DFT results

* MgBiS2I (#12): r2SCAN effective mass of electrons 0.40 m_e
* V2AuC (#160): HSE06 ΔHf -0.44 eV per atom
* SrCa2PbSe4 (#10): PBEsol (remark: doubtful) effective mass of electrons 0.43 m_e
* TaV3Mo4 (#47): PBEsol (remark: without LO-TO splitting) maximum zone-center phonon frequency (no LO-TO splitting) 298 cm⁻¹
* AgGa3As2Se2 (#115): PET-OMAD-S (machine-learned potential) average volume per atom 23.5 Å3/atom
* hexagonal boron nitride, +3.6% shear strain between [11-20] and [0001]: HSE06 (remark: doubtful: the step to a band edge, which was taken from another method's bands, may not hold here) theoretical energy band gap 5.53 eV; vs observed: unstrained BN (hexagonal (α-BN), P63/mmc): band gap = 6.0 eV (approximate)
* LuZnSn2 (#129): PBEsol (remark: without LO-TO splitting) maximum zone-center phonon frequency (no LO-TO splitting) 168 cm⁻¹
* Cs2SnBrCl3I2 (#42): PBEsol (remark: doubtful) reciprocal of the direction-averaged inverse hole effective mass 0.879 m_e
* CdHgO2 (#194): HSE06 average volume per atom 16.6 Å3/atom; vs observed: CdHgO2 (C2/m): volume = 15.04 Å³/atom (diffraction)
* Ag2CdSiS4 (#31): r2SCAN+D4 theoretical energy band gap 1.55 eV; vs observed: band gap = 2.56 eV (powder, diffuse reflectance)
* ScTiP2 (P4/mmm): LDA ΔHf -1.39 eV per atom
* In2GeSTe2 (#42): r2SCAN density of states N(E) averaged over approximately EF ± 0.4 eV 0.385 states/eV per atom
* CsYIn2Br6 (R3), on the lattice of CsLaIn2Br6: r2SCAN (remark: without LO-TO splitting) maximum zone-center phonon frequency (no LO-TO splitting) 174 cm⁻¹
* YScS2 (#8): r2SCAN average volume per atom 19.6 Å3/atom
* BeLi2Cl4 (#121): HSE06 B0 18 GPa
* BaPbI (#166): MACE-MPA-0+D3(BJ) (machine-learned potential) average volume per atom 42.6 Å3/atom
* SrMgZnGa2 (#119), at 3 GPa: HSE06 average volume per atom 21.2 Å3/atom
* CdHg2Cu2Te5 (#160): PET-OMAD-S (machine-learned potential) average volume per atom 30.1 Å3/atom
* Na2SrPbI6 (#146): PBEsol average volume per atom 40.6 Å3/atom
* SrSn4Se5 (#71), -1% uniaxial strain along [010]: PBEsol (remark: doubtful: the gap is so narrow that the bands may be crossed or inverted) theoretical energy band gap 0.03 eV
* Cd5HgTe6 (#157): SevenNet-l3i5 (machine-learned potential) polycrystalline shear wave velocity 1.394 km/s, Debye characteristic temperature from elastic data 140.8 K
* pyrochlore Lu2V2O7, at 12 GPa: r2SCAN-L density of states N(E) averaged over approximately EF ± 0.4 eV 0.286 states/eV per atom, near-EF spin polarization 99.00 %, max. atomic spin moment ms 0.975 μB; vs observed: Lu2V2O7 (Fd-3m) at ambient pressure: ordered moment = 0.97 μB (powder, for V, 5 K, SQUID saturation moment per V)
* Na2GeMoN4 (I-4), +1.6% uniaxial strain along [001], other dimensions held: PBEsol energy relative to the unstrained structure 1.097 meV/atom, uniaxial tensile stress (negative in compression) 1.548 GPa
* ZrTiAs2 (#166): LDA density of states N(E) averaged over approximately EF ± 0.2 eV 0.599 states/eV per atom, mean Fermi velocity ⟨vF⟩ 4.448 10⁵ m/s